| Formula | Space group | Functional | Volume [Å³/atom] | observed |
|---|---|---|---|---|
| CsRbCu2Hf2N4 | I-42m, no. 121 | PBE+U | 19 | - |
| P2Te3 | Pnma, no. 62 | MACE-MPA-0 (machine-learned potential) | 30 | - |
| intermetallic Ca2AgZn | Amm2, no. 38 | DFT (PBEsol) | 26 | - |
| intermetallic La9Pd2Pt4 | P1, no. 1 | DFT (PBEsol) | 27 | - |
| Al2In3P3Sb2 | Cm, no. 8 | DFT (PBEsol) | 27 | - |
| zinc fluoride ZnF2 | P6_222, no. 180 | SevenNet-l3i5+D3(BJ) (machine-learned potential) | 23 | ZnF2 (P42/mnm): volume = 11.55 Å³/atom (diffraction) |
| HfMoN2 | P-6m2 | DFT (PBEsol) | 11 | - |
| ZnCdAl4O8 | F-43m | DFT (PBEsol) | 10 | - |
| L12 TiPd3 | Pm-3m | SevenNet-l3i5 (machine-learned potential) | 15 | volume = 13.94 Å³/atom (diffraction) |
| Mg2ZnAs2P4 | P-42m | DFT (PBE) | 22 | - |
| ilmenite CdSnO3 | R-3 | DFT (PBE) | 14 | - |
| Cd4Se2STe | Pm, no. 6 | AM05 | 29 | - |
| BN | P-6m2, no. 187 | DFT-LDA | 9 | BN (F-43m): volume = 5.91 Å³/atom (diffraction) |
| ordered CdSe0.75S0.25 | P-43m, no. 215 | Stillinger-Weber (force field) | 27 | - |
| TiO2(B) | C2/m, no. 12 | SevenNet-0 (machine-learned potential) | 12 | TiO2 (P42/mnm): volume = 10.41 Å³/atom (diffraction) |
| indium gallium aluminum antimonide InGaAlSb3 | Imm2, no. 44 | MACE-MPA-0 (machine-learned potential) | 32 | - |